First-principles data

Q: What does HSEsol give for CuAu-ordered Al₀.₅Ga₀.₅As (P-4m2)?
A: The computed smallest valence-to-conduction band gap at the same k-point is 1.616 eV.

Q: What does PBEsol give for Cu1 Na1 Te1 (P4/nmm)?
A: The directional harmonic mean hole mass ⟨1/m_h*⟩⁻¹ is 0.215 m_0.

Task: estimate the PBEsol result for ordered GaP₀.₄As₀.₄Sb₀.₂ (I-4m2) (remark: without LO-TO splitting).
Answer: highest-frequency Γ mode without LO–TO splitting 350 cm-1

Task: estimate the MACE-MPA-0 (machine-learned potential) result for Al2 Mg1 O6 Pb1 (P4/mmm).
Answer: elastic constant C11 215.0 GPa, elastic constant C12 106.5 GPa, elastic constant C13 102.2 GPa, elastic constant C33 210.4 GPa and elastic constant C44 -372.0 GPa

Task: estimate the PBE result for ordered Sr₀.₅Ca₀.₅HfO₃ (P4/mmm).
Answer: electron band mass 0.50 m_0

Task: estimate the MACE-MPA-0 (machine-learned potential) result for Al1 Bi1 O6 Sr2 (P4/mmm).
Answer: lowest ω_opt(Γ) (< 0 if imaginary) -78.59 cm-1

Task: estimate the r²SCAN result for CsCl-type CuZr.
Answer: E_form -0.10 eV/atom

Q: What does RPBE give for C12 Hg1 Li1 (P6/mmm) (remark: doubtful: it relaxed to a cell whose proportions differ from the given one's by over 8%)?
A: The average volume per atom is 15.5 Å^3/atom.

Task: estimate the PBE+D3(BJ) result for BiPF10 (P-1) (+3% biaxial strain in the (010) plane).
Answer: computed E_gap 1.78 eV

When unstrained TiO2 (anatase, I41/amd) is measured, the hole mass is 0.8 m_e.
Task: estimate the LDA+U result for TiO2 (P42/nmc) (on the lattice of HfO2).
Answer: directional harmonic mean hole mass ⟨1/m_h*⟩⁻¹ 1.215 m_0

Task: estimate the optB88-vdW result for hcp In (P63/mmc) (remark: doubtful: it includes the strain energy of another functional's geometry).
Answer: ΔE vs. BCC -5.12 meV per atom

As measured, HfSi (Pnma) has a formation enthalpy of -0.737 eV/atom (298 K, listed as formation energy).
Task: estimate the MACE-MPA-0 (machine-learned potential) result for FeB-type HfSi (Pnma).
Answer: E_form -0.83 eV/atom

Q: What does PBEsol give for B1 Co1 Fe1 (Fmmm) (biaxially strained by +0.8% in the (100) plane)?
A: The longest Co–X distance (X = first-shell neighbor) is 2.681 Å and the relative change in the (100) interplanar spacing is -0.681 %.

Task: estimate the revTPSS result for Ge2 Ni2 Pd3 Si1 V1 (Pm).
Answer: magnetic moment 0.18 μ_B/atom

Task: estimate the MACE-MPA-0 (machine-learned potential) result for Mn2Ni4ZnGe (C2/m) (-1.2% uniaxial strain along [001]).
Answer: strain energy E_s 0.467 meV per atom and σ_uniaxial (tensile > 0) -1.018 GPa

Q: What does PBEsol give for Mo1 Si6 W2 (C222) (biaxially strained by +1.5% in the (100) plane)?
A: The longest Mo–X distance (X = first-shell neighbor) is 2.714 Å and the relative change in the (100) interplanar spacing is -0.721 %.

Q: What does MACE-MPA-0 (machine-learned potential) give for ordered Mg₀.₅Zn₀.₅Sc₂O₄ (F-43m)?
A: The average volume per atom is 12.2 Å^3/atom.

Q: What does r²SCAN give for B2 Fe1 Pt1 (Amm2) (with the lattice vectors of FeNiB₂)?
A: The magnetic moment is 0.32 μ_B/atom.

Task: estimate the PBEsol result for In2AlGaO6 (R3) (at 12 GPa).
Answer: average volume per atom 10.0 Å^3/atom

In the lab, unstrained Lu2O3 (Ia-3) shows a highest zone-centre phonon of 612 cm⁻¹ (Raman).
Task: estimate the PBEsol result for A-type Lu₂O₃ (P-3m1) (biaxially strained by -0.75% in the (0001) plane) (remark: without LO-TO splitting).
Answer: highest-frequency Γ mode without LO–TO splitting 542 cm-1

Q: What does PW91 give for Al4P3As (Amm2)?
A: The directional harmonic mean hole mass ⟨1/m_h*⟩⁻¹ is 0.305 m_0.

Task: estimate the PET-OMat-S (machine-learned potential) result for Li1 Mn1 O1 S1 (R3m) (external pressure of 8 GPa).
Answer: average volume per atom 11.7 Å^3/atom

Task: estimate the PBE+D3(BJ) result for As2 I2 Sn1 Zr1 (P2/m).
Answer: smallest first-neighbour distance of zirconium 2.731 Å and longest Zr–X distance (X = first-shell neighbor) 2.897 Å

Task: estimate the PBE result for kappa-carbide Co₃AlC.
Answer: calculated density 6.982 g/cm^3, mean nearest-neighbor separation 2.012 Å, unit cell dimension a 3.716 Å and average of the 12 shortest interatomic distances from the Al site 2.628 Å